Within DFT (PBE), orthorhombic PtPd3Ge2Si2 in No. 38 is found to have an atomic volume of 15 Å³/atom. Within DFT (r2SCAN), cubic Ba3CaF8 in No. 221 is found to have an atomic volume of 18 Å³/atom. delta′-NbN in P63/mmc was studied in MACE-MPA-0 (machine-learned potential), where its atomic volume equals 11 Å³/atom. Measurements on NbN (P63/mmc) find a volume of 10.55 Å³/atom (diffraction). Within DFT (LDA), B4N3P in P-6m2 is found to have an atomic volume of 10 Å³/atom. rock-salt tantalum carbide was studied in DFT (PBEsol), where its atomic volume equals 11 Å³/atom. In the lab, it shows a volume of 11.04 Å³/atom (diffraction). Within DFT (r2SCAN), hexagonal magnesium diboride (+1.5% uniaxial strain along [1-100]) is found to have an atomic volume of 10 Å³/atom. As measured, unstrained MgB2 (P6/mmm) has a volume of 9.68 Å³/atom (diffraction). trigonal Ti4Mo2CN in No. 164 (at 8 GPa) was studied in DFT (PBE), where its atomic volume equals 13 Å³/atom. orthorhombic Pb3TeO6 in No. 63 was studied in rev-vdW-DF2, where its atomic volume equals 21 Å³/atom. Within DFT (PBEsol), hexagonal W2MoN3 in No. 187 (-2% uniaxial strain along [1-100]) is found to have an atomic volume of 10 Å³/atom. trigonal Hf2VCN2 in No. 164 was studied in SevenNet-0 (machine-learned potential), where its atomic volume equals 11 Å³/atom. 2H-zinc sulfide was studied in DFT (PBE), where its atomic volume equals 20 Å³/atom. Measurements on it find a volume of 19.81 Å³/atom (diffraction). Within DFT (PBE), tetragonal lanthanum oxychloride (+3% biaxial strain in the (001) plane) is found to have an atomic volume of 20 Å³/atom. When unstrained LaOCl (P4/nmm) is measured, the volume is 19.47 Å³/atom (293 K, diffraction). tetragonal HZO in No. 115 was studied in DFT (PBE), where its atomic volume equals 11 Å³/atom. Within DFT (PBEsol), double perovskite Ba2FeMoO6 in Fm-3m is found to have an atomic volume of 13 Å³/atom. As measured, it has a volume of 13.13 Å³/atom (diffraction). MoCu2Al in P4/mmm was studied in MACE-MPA-0 (machine-learned potential), where its atomic volume equals 13 Å³/atom. Within DFT (PBE), rhombohedral SiSn in No. 166 is found to have an atomic volume of 28 Å³/atom. β-Sn in I41/amd (+1.5% biaxial strain in the (001) plane) was studied in DFT (PBE), where its atomic volume equals 29 Å³/atom. In the lab, unstrained Sn (I41/amd) shows a volume of 27.06 Å³/atom (298 K, diffraction). hexagonal K6ZnSe4 in No. 186 was studied in DFT (r2SCAN), where its atomic volume equals 32 Å³/atom. zinc-blende ZnO (+2% biaxial strain in the (111) plane) was studied in DFT (PBE), where its atomic volume equals 13 Å³/atom. When unstrained ZnO (P63mc) is measured, the volume is 11.90 Å³/atom (293 K, diffraction). rhombohedral Hf3Ti2CN4 in No. 160 was studied in PET-OMat-S (machine-learned potential), where its atomic volume equals 11 Å³/atom. Fe2Co3Ni3 in Fmmm (-3% uniaxial strain along [010]) was studied in PET-OMat-S (machine-learned potential), where its atomic volume equals 11 Å³/atom. Within SevenNet-0 (machine-learned potential), trigonal lithium hexafluorostannate in No. 162 (-0.5% uniaxial strain along [11-20]) is found to have an atomic volume of 11 Å³/atom. hexagonal HfNbCN in No. 187 was studied in DFT (r2SCAN), where its atomic volume equals 13 Å³/atom. rhombohedral Ge7Si3 in No. 160 (+4.5% uniaxial strain along [0001]) was studied in PET-OMat-S (machine-learned potential), where its atomic volume equals 23 Å³/atom.